Compound	Space group	Method	Remark	Result	experiment
Cs2TeI6	Fm-3m	MACE-MPA-0 (machine-learned potential)	-	shear modulus (Hill average) 3.52 GPa; Young's modulus (Hill average) 9.14 GPa; elastic constant C11 10.78 GPa; elastic constant C12 6.02 GPa; elastic constant C44 4.57 GPa	-
AlIn2Sb3	P3m1	r²SCAN	-	shear modulus (Hill average) 25.38 GPa; Young's modulus (Hill average) 64.71 GPa; elastic constant C11 86.11 GPa; elastic constant C12 30.95 GPa; elastic constant C13 26.14 GPa	-
sodium bismuthate	R3c	LDA	-	shear modulus (Hill average) 53.71 GPa; Young's modulus (Hill average) 137.2 GPa; elastic constant C11 181.9 GPa; elastic constant C12 68.84 GPa; elastic constant C13 71.96 GPa	-
ZnMgO2	P3m1	PBE	-	shear modulus (Hill average) 44.42 GPa; Young's modulus (Hill average) 118.9 GPa; energy relative to the I-42d structure -12.90 meV/atom	-
MgO	Fm-3m	PBE	-	shear modulus (Hill average) 125.2 GPa; Young's modulus (Hill average) 294.3 GPa; elastic constant C11 278.1 GPa; elastic constant C12 87.63 GPa; elastic constant C44 150.3 GPa	shear modulus 129 GPa, Young's modulus 332 GPa (298 K, Irtran 5), C11 297.08 GPa (single crystal, 298 K), C12 95.36 GPa, C44 156.13 GPa (single crystal, 298 K)
HfCaO2F2	R3m	SevenNet-0 (machine-learned potential)	-	shear modulus (Hill average) 56.93 GPa; Young's modulus (Hill average) 148.8 GPa; elastic constant C11 216.1 GPa; elastic constant C12 109.5 GPa; elastic constant C13 84.65 GPa; elastic constant C33 180.4 GPa	-
ZrNiO3	R-3	SevenNet-0 (machine-learned potential)	-	shear modulus (Hill average) 56.48 GPa; Young's modulus (Hill average) 148.9 GPa; Poisson's ratio (Hill average) 0.318; longitudinal speed of sound in a polycrystal 6.156 km/s; transverse speed of sound in a polycrystal 3.180 km/s; elastic Debye temperature 466.0 K	-
HgTe	P3221	PET-OMat-S (machine-learned potential)	-	shear modulus (Hill average) 8.27 GPa; Young's modulus (Hill average) 20.09 GPa; elastic constant C11 20.63 GPa; elastic constant C12 2.37 GPa; elastic constant C13 8.81 GPa; elastic constant C33 29.64 GPa	HgTe (F-43m): shear modulus 14.6 GPa (290 K, Hill average from single-crystal stiffnesses), Young's modulus 39.4 GPa (290 K, Hill average from single-crystal stiffnesses)
HfSi5N8	I-4	PET-MAD-S 1.6 (machine-learned potential)	-	shear modulus (Hill average) 93.68 GPa; Young's modulus (Hill average) 248.6 GPa; elastic constant C11 311.2 GPa; elastic constant C12 245.3 GPa; elastic constant C13 189.9 GPa; elastic constant C33 294.9 GPa	-
NiPtCo2	Cmmm	PET-OMat-S (machine-learned potential)	-	shear modulus (Hill average) 100.1 GPa; Young's modulus (Hill average) 253.0 GPa; Poisson's ratio (Hill average) 0.263; longitudinal speed of sound in a polycrystal 4.979 km/s; transverse speed of sound in a polycrystal 2.823 km/s; elastic Debye temperature 405.1 K	-
Ta4SnC3Ge2	P3m1	PET-MAD-S 1.6 (machine-learned potential)	doubtful: it relaxed to a cell whose proportions differ from the given one's by over 8%	shear modulus (Hill average) 26.92 GPa; Young's modulus (Hill average) 75.83 GPa; elastic constant C11 162.2 GPa; elastic constant C12 98.68 GPa; elastic constant C13 140.0 GPa; elastic constant C33 239.3 GPa	-
Sc3AlN4	Pm-3m	SevenNet-l3i5 (machine-learned potential)	-	shear modulus (Hill average) 134.9 GPa; Young's modulus (Hill average) 331.6 GPa; elastic constant C11 354.1 GPa; elastic constant C12 128.8 GPa; elastic constant C44 152.2 GPa	-
MnPtFe6	P4/mmm	MACE-MPA-0 (machine-learned potential)	-	shear modulus (Hill average) 51.70 GPa; Young's modulus (Hill average) 137.1 GPa; elastic constant C11 160.9 GPa; elastic constant C12 95.17 GPa; elastic constant C13 131.5 GPa; elastic constant C33 169.0 GPa	-
rock-salt protactinium nitride	-	MACE-MPA-0 (machine-learned potential)	-	shear modulus (Hill average) 82.61 GPa; Young's modulus (Hill average) 219.8 GPa; elastic constant C11 374.9 GPa; elastic constant C12 136.1 GPa; elastic constant C44 64.33 GPa; Poisson's ratio (Hill average) 0.330	-
HfMo3S8	P-6m2	GFN1-xTB (tight binding)	doubtful: it relaxed to a cell whose proportions differ from the given one's by over 8%	shear modulus (Hill average) 20.52 GPa; Young's modulus (Hill average) 54.41 GPa; elastic constant C11 132.1 GPa; elastic constant C12 51.79 GPa; elastic constant C13 13.40 GPa	-
aluminum nitride	Fm-3m	LDA	-	shear modulus (Hill average) 242.8 GPa; Young's modulus (Hill average) 559.1 GPa; elastic constant C11 466.7 GPa; elastic constant C12 167.8 GPa; elastic constant C44 336.0 GPa	AlN (P63mc): shear modulus 131 GPa; AlN (hexagonal, P63mc): Young's modulus 345 GPa
Al2RuNi2Pt	P4mm	PET-OMat-S (machine-learned potential)	-	shear modulus (Hill average) 64.95 GPa; Young's modulus (Hill average) 174.8 GPa; elastic constant C11 260.9 GPa; elastic constant C12 137.5 GPa; elastic constant C13 178.0 GPa; elastic constant C33 196.1 GPa	-
AlZnScO4	R3m	MACE-MPA-0 (machine-learned potential)	-	shear modulus (Hill average) 67.23 GPa; Young's modulus (Hill average) 178.4 GPa; elastic constant C11 270.1 GPa; elastic constant C12 125.0 GPa; elastic constant C13 118.9 GPa; elastic constant C33 276.3 GPa	-
GaScCu2O4	P-3m1	MACE-MPA-0 (machine-learned potential)	-	shear modulus (Hill average) 45.50 GPa; Young's modulus (Hill average) 122.3 GPa; elastic constant C11 184.9 GPa; elastic constant C12 76.52 GPa; elastic constant C13 89.40 GPa; elastic constant C33 347.1 GPa	-
In3Ga2PSb4	R3m	PET-OMAD-S (machine-learned potential)	-	shear modulus (Hill average) 22.84 GPa; Young's modulus (Hill average) 58.81 GPa; elastic constant C11 79.48 GPa; elastic constant C12 29.42 GPa; elastic constant C13 26.14 GPa; elastic constant C33 92.79 GPa	-
Co2PtAl	Pmmm	PET-OMat-S (machine-learned potential)	-	shear modulus (Hill average) 73.16 GPa; Young's modulus (Hill average) 192.4 GPa; Poisson's ratio (Hill average) 0.315; longitudinal speed of sound in a polycrystal 4.949 km/s; transverse speed of sound in a polycrystal 2.573 km/s; elastic Debye temperature 366.8 K	-
NiCoFe2	P4mm	MACE-MPA-0 (machine-learned potential)	-	shear modulus (Hill average) 51.36 GPa; Young's modulus (Hill average) 138.3 GPa; elastic constant C11 258.5 GPa; elastic constant C12 51.05 GPa; elastic constant C13 135.8 GPa; elastic constant C33 195.8 GPa	-
MgGeO3	C2/m	rigid-ion Morse (force field)	-	shear modulus (Hill average) 66.74 GPa; Young's modulus (Hill average) 169.7 GPa; Poisson's ratio (Hill average) 0.272; longitudinal speed of sound in a polycrystal 6.998 km/s; transverse speed of sound in a polycrystal 3.919 km/s; elastic Debye temperature 582.6 K	MgGeO3 (ilmenite structure, R-3): longitudinal speed of sound 7.97 km/s (polycrystal), transverse speed of sound 4.21 km/s (polycrystal)
half-Heusler yttrium palladium bismuthide	-	PBE	-	shear modulus (Hill average) 36.87 GPa; Young's modulus (Hill average) 95.58 GPa; elastic constant C11 124.0 GPa; elastic constant C12 55.30 GPa; elastic constant C44 38.66 GPa; Poisson's ratio (Hill average) 0.296	-
rock-salt lead(II) sulfide	-	rev-vdW-DF2	-	shear modulus (Hill average) 31.69 GPa; Young's modulus (Hill average) 80.14 GPa; elastic constant C11 140.7 GPa; elastic constant C12 14.75 GPa; elastic constant C44 19.25 GPa	shear modulus 31.9 GPa (295 K, Voigt-Reuss-Hill average of measured elastic constants), Young's modulus 83.3 GPa (galena, isotropic mean value for mineral), C11 127 GPa (galena, single crystal, 298 K), C12 29.8 GPa (cubic), C44 25 GPa (galena, single crystal, 298 K)
Pb4C3Ge	Amm2	PET-OMAD-S (machine-learned potential)	-	shear modulus (Hill average) 29.98 GPa; Young's modulus (Hill average) 78.48 GPa; Poisson's ratio (Hill average) 0.309; longitudinal speed of sound in a polycrystal 3.451 km/s; transverse speed of sound in a polycrystal 1.816 km/s; elastic Debye temperature 217.7 K	-
BiSbSeTe2	R3m	PET-OMat-S+D3(BJ) (machine-learned potential)	-	shear modulus (Hill average) 22.18 GPa; Young's modulus (Hill average) 57.01 GPa; elastic constant C11 82.59 GPa; elastic constant C12 26.34 GPa; elastic constant C13 33.38 GPa; elastic constant C33 53.17 GPa	-
KSbS2	R-3m	MACE-MPA-0+D3(BJ) (machine-learned potential)	-	shear modulus (Hill average) 21.38 GPa; Young's modulus (Hill average) 55.07 GPa; elastic constant C11 76.35 GPa; elastic constant C12 28.07 GPa; elastic constant C13 31.14 GPa; elastic constant C33 58.25 GPa	-
Ga2Cu9Au	P3m1	SevenNet-l3i5 (machine-learned potential)	-	shear modulus (Hill average) 28.93 GPa; Young's modulus (Hill average) 80.74 GPa; elastic constant C11 170.7 GPa; elastic constant C12 123.2 GPa; elastic constant C13 95.47 GPa; elastic constant C33 188.8 GPa	-
NiPd2Co	Cm	MACE-MPA-0 (machine-learned potential)	-	shear modulus (Hill average) 68.76 GPa; Young's modulus (Hill average) 182.6 GPa; Poisson's ratio (Hill average) 0.328; longitudinal speed of sound in a polycrystal 5.112 km/s; transverse speed of sound in a polycrystal 2.588 km/s; elastic Debye temperature 364.0 K	-
FePt3B4	Pm	PET-OMat-S (machine-learned potential)	-	shear modulus (Hill average) 52.82 GPa; Young's modulus (Hill average) 147.7 GPa	-
NiCoFe	I4mm	EAM (force field)	-	shear modulus (Hill average) 43.27 GPa; Young's modulus (Hill average) 118.6 GPa; elastic constant C11 157.6 GPa; elastic constant C12 145.2 GPa; elastic constant C13 152.0 GPa; elastic constant C33 171.7 GPa	NiCoFe (alloy, Fm-3m): shear modulus 65 GPa (isotropic average from single-crystal sound velocities); NiCoFe (fcc, Fm-3m): Young's modulus 162.3 GPa (tensile test)